PET-MAD-S 1.6 (machine-learned potential) predicts that MgY$_2$GeS$_6$ (space group P-6m2) has a mean atomic volume of 23.5 Å^3/atom.

DFT-PBEsol gives HfTiN (space group Cmmm) a mean atomic volume of 13.5 Å^3/atom.

DFT-PBEsol gives the barium indium aluminum antimonide Ba$_{10}$InAl$_{10}$Sb (space group Pmm2) a mean atomic volume of 31.0 Å^3/atom.

DFT-r2SCAN predicts that B$_6$N$_5$P (space group Cm) (-1% equibiaxial strain in (010)) has a mean atomic volume of 6.7 Å^3/atom.

Measurements on Au (P63/mmc) find a volume of 17.77 Å³/atom (diffraction). DFT-PBE predicts that hcp Au has a mean atomic volume of 18.0 Å^3/atom.

PET-MAD-S 1.6+D3(BJ) (machine-learned potential) predicts that the indium gallium arsenide InGa$_6$As$_7$ (space group R3m) (-1.6% equibiaxial strain in (11-20)) has a mean atomic volume of 22.7 Å^3/atom.

PET-OMAD-S+D3(BJ) (machine-learned potential) predicts that In$_2$Ga$_4$P$_5$As (space group Cm) (ε_[100] = -3.6%, uniaxial) has a mean atomic volume of 21.2 Å^3/atom.

SevenNet-l3i5+D3(BJ) (machine-learned potential) predicts that the cesium rubidium bromide CsRbBr$_2$ (space group P4/mmm) has a mean atomic volume of 37.7 Å^3/atom.

r²SCAN+rVV10 gives the zirconium molybdenum telluride ZrMoTe$_4$ (space group P-6m2) a mean atomic volume of 28.3 Å^3/atom.

DFT-r2SCAN gives RuCu$_2$Al intermetallic (space group Fm-3m) a mean atomic volume of 12.7 Å^3/atom.

DFT-PBE gives GaPb$_3$ intermetallic (space group P6$_3$/mmc) a mean atomic volume of 29.3 Å^3/atom.

CHGNet 0.3.0 (machine-learned potential) gives SnSi$_4$C$_5$ (space group Imm2) (pressurized to 4 GPa) a mean atomic volume of 11.2 Å^3/atom.

Experimentally, Cu (Fm-3m) has a volume of 11.79 Å³/atom (293 K, diffraction). EAM (force field) predicts that hcp Cu has a mean atomic volume of 12.0 Å^3/atom.

PET-OMAD-S (machine-learned potential) gives CdZn$_5$SeTe$_5$ (space group P3m1) (+2.4% equibiaxial strain in (11-20)) a mean atomic volume of 28.9 Å^3/atom.

PET-MAD-S 1.6 (machine-learned potential) predicts that AgAu$_2$Ga intermetallic (space group F-43m) has a mean atomic volume of 17.3 Å^3/atom.

SevenNet-l3i5 (machine-learned potential) predicts that the cobalt nickel oxide CoNiO$_2$ (space group R-3m) (-3.6% equibiaxial strain in (0001)) (remark: doubtful: it relaxed to a cell whose proportions differ from the given one's by over 8%) has a mean atomic volume of 9.4 Å^3/atom.